{"formula": "sodium yttrium oxide (NaYO2)", "sg": "#194", "xc": "vdW-DF-cx", "mean atomic volume [Å³/atom]": 14.1, "experiment": "NaYO2 (C2/c): volume = 13.62 Å³/atom (diffraction)"}
{"formula": "Nb-Mo compound Nb5Mo3", "sg": "#123", "case": "4.5 GPa", "xc": "r²SCAN+SOC", "mean atomic volume [Å³/atom]": 16.6}
{"formula": "Ni-Ag compound NiAg7", "sg": "#225", "xc": "HISS", "mean atomic volume [Å³/atom]": 16.8}
{"formula": "Al3NP2", "sg": "#156", "xc": "PET-MAD-S 1.6+D3(BJ) (machine-learned potential)", "mean atomic volume [Å³/atom]": 16.7}